Computed values

We ran SevenNet-0 (machine-learned potential) on tetragonal Rb2PbSnF6 (P4/mmm) and found that its lowest optical phonon at the zone centre (negative if imaginary) is -162.3 cm⁻¹.

We ran PBE on tetragonal PbTiO3 (+1% biaxial strain in the (001) plane, other dimensions held) and found that its lowest optical phonon at the zone centre (negative if imaginary) is 92.17 cm⁻¹, its mean electronic relative permittivity is 6.049, its long-wavelength refractive index (mean over directions) is 2.459 and its birefringence (extraordinary less ordinary index) is -0.067. Measurements on unstrained PbTiO3 (P4mm) find an electronic permittivity of 7 (300 K) and a refractive index of 2.668 (ceramic, at 633 nm, 300 K, ellipsometry).

We ran PBE+D3(BJ) on tetragonal TlSbO2 (P4mm) (-1.5% biaxial strain in the (001) plane) and found that its lowest optical phonon at the zone centre (negative if imaginary) is 79.47 cm⁻¹, its mean electronic relative permittivity is 7.270 and its long-wavelength refractive index (mean over directions) is 2.696.

When rhombohedral ordered Sc0.5Ga0.5N (R-3m) is calculated with PBE, the lowest optical phonon at the zone centre (negative if imaginary) is 124.5 cm⁻¹ and the mean electronic relative permittivity is 9.085.

We ran LDA on a two-dimensional crystal of BP and found that its lowest optical phonon at the zone centre (negative if imaginary) is 315.6 cm⁻¹.

When trigonal Rb2PtC2 (P-3m1) (on the lattice of K2PtC2) is calculated with PBE, the lowest optical phonon at the zone centre (negative if imaginary) is 43.74 cm⁻¹.

We ran SevenNet-0 (machine-learned potential) on hexagonal Sc4ZnPb (P-6m2) and found that its lowest optical phonon at the zone centre (negative if imaginary) is 29.64 cm⁻¹.

We ran r2SCAN on trigonal ordered Si0.125Ge0.875 (P3m1) (-4.5% uniaxial strain along [0001]) and found that its lowest optical phonon at the zone centre (negative if imaginary) is 49.78 cm⁻¹.

We ran PBE on a two-dimensional crystal of WS2 (+1.6% uniaxial strain in its plane, at right angles to a shortest lattice vector) and found that its lowest optical phonon at the zone centre (negative if imaginary) is 282.9 cm⁻¹.

When tetragonal Co2PtNi9 (P4/mmm) is calculated with MACE-MPA-0 (machine-learned potential), the lowest optical phonon at the zone centre (negative if imaginary) is 92.61 cm⁻¹.

We ran MACE-MPA-0 (machine-learned potential) on Cr4MoN5 (R-3m) and found that its lowest optical phonon at the zone centre (negative if imaginary) is -62.69 cm⁻¹.

When trigonal ordered Ga0.5Al0.5Sb (P3m1) (+0.5% uniaxial strain along [1-100]) is calculated with PET-OMat-S+D3(BJ) (machine-learned potential), the lowest optical phonon at the zone centre (negative if imaginary) is 40.40 cm⁻¹.